Computed values

compound & space group & system & method & remark & calculated band-gap energy [eV] & experimental value \\
\hline
luzonite-type In$_{0.75}$Ga$_{0.25}$As & #215 & (001)-plane biaxial strain: +3%, cell clamped out of plane & HSE & doubtful: the step to a band edge, which was taken from another method's bands, may not hold here & 0.00 & unstrained In0.75Ga0.25As (alloy, F-43m): band gap = 0.57 eV (12 K, band-to-band photoluminescence peak) \\